DFT results

trigonal ZnB₂I₈ in P3̄m1 by LDA → CBM effective mass 0.63 m₀
monoclinic Si₅GeN₈ in Cc, -2.4% strain along [100], no Poisson relaxation by r2SCAN → CBM effective mass 0.52 m₀
monoclinic HgZn₇S₆Se₂ in Cm by PBE → CBM effective mass 0.13 m₀
CaPbZrTiO6 in Aem2 by LDA+U (remark: doubtful) → CBM effective mass 0.81 m₀
Ba2TiSnO6 in P4/mmm by LDA → CBM effective mass 0.62 m₀
monoclinic InGa₃Se₄ in Cm, -1.6% (100) biaxial strain by GLLB-SC → CBM effective mass 0.15 m₀
hexagonal AlN (aluminium nitride) in P6₃/mmc by r2SCAN → CBM effective mass 0.30 m₀
trigonal ScGe₂SbTe₅ in P3m1 by GLLB-SC → CBM effective mass 0.58 m₀
orthorhombic SrSnS₃ in Pnma by PBE → CBM effective mass 0.66 m₀
rhombohedral AsAlO₃ in R3m by r2SCAN → CBM effective mass 0.72 m₀
PX-phase lead(II) titanate, +2% (110) biaxial strain by PBEsol → CBM effective mass 0.99 m₀
monoclinic InGa₃O₆ in Cm, -1% (010) biaxial strain by LDA → CBM effective mass 0.20 m₀
monoclinic Sn₄Se₅S₃ in Cm, +1% strain along [100], no Poisson relaxation by PBE+D3 → CBM effective mass 0.36 m₀
tetragonal Pb₂SSe in P4/nmm, +0.75% (001) biaxial strain by PBEsol (remark: doubtful: the gap is so narrow that the bands may be inverted) → CBM effective mass 0.11 m₀
orthorhombic GaAlN₂ in Pmn2₁ by LDA → CBM effective mass 0.25 m₀
monoclinic Al₂NbSbO₈ in Cm by optB88-vdW → CBM effective mass 0.62 m₀
trigonal MgCdZn₂S₄ in P3m1 by r2SCAN → CBM effective mass 0.21 m₀
monoclinic MnSiCO in Cm, +1.5% (001) biaxial strain by revTPSS → CBM effective mass 1.18 m₀
hexagonal TiSiC₂ in P6₃mc, +3.38% [11̄00]/[0001] shear strain by PBE → CBM effective mass 0.38 m₀
hexagonal Zn₂InGaO₅ in P6₃/mmc, +1.5% (0001) biaxial strain by PBEsol → CBM effective mass 0.18 m₀ [observed: unstrained Zn2InGaO5 (P63/mmc): electron mass = 0.2 m_e (Seebeck coefficient against carrier density)]
rhombohedral KLiNb₂O₆ in R3m, ε_biax = +1.6% in the (0001) plane, all other strains zero by PBEsol → CBM effective mass 1.76 m₀
tetragonal LaBiScAlO₆ in P4/n by PBEsol → CBM effective mass 0.76 m₀
cubic GeC₇ in P4̄3m, -0.5% (001) biaxial strain by GFN1-xTB (tight binding) → CBM effective mass 0.57 m₀
Sr2ZrSnO6 in I4/m by PBE+SOC → CBM effective mass 0.52 m₀
rhombohedral Zn₄Sn₂SiGeO₁₂ in R3, at a pressure of 10 GPa by r2SCAN → CBM effective mass 0.27 m₀
KBiHf2O6 in Pmm2, +3% uniaxial strain along [010] by SCAN → CBM effective mass 1.20 m₀
monoclinic In₄GaAl₃N₈ in Cm by LDA → CBM effective mass 0.13 m₀
M'-yttrium orthotantalate by GLLB-SC → CBM effective mass 2.24 m₀
cubic KCaZrBiO₆ in F4̄3m, keeping the KCaZrNbO₆ lattice by RPBE → CBM effective mass 0.36 m₀
InAlO3 in R32 by TPSS → CBM effective mass 0.25 m₀
hexagonal Rb₂Se (dirubidium selenide) in P6₃/mmc, at a pressure of 0.5 GPa by PBE → CBM effective mass 0.24 m₀
hexagonal MoSSe in P6̄m2 by rev-vdW-DF2 → CBM effective mass 0.64 m₀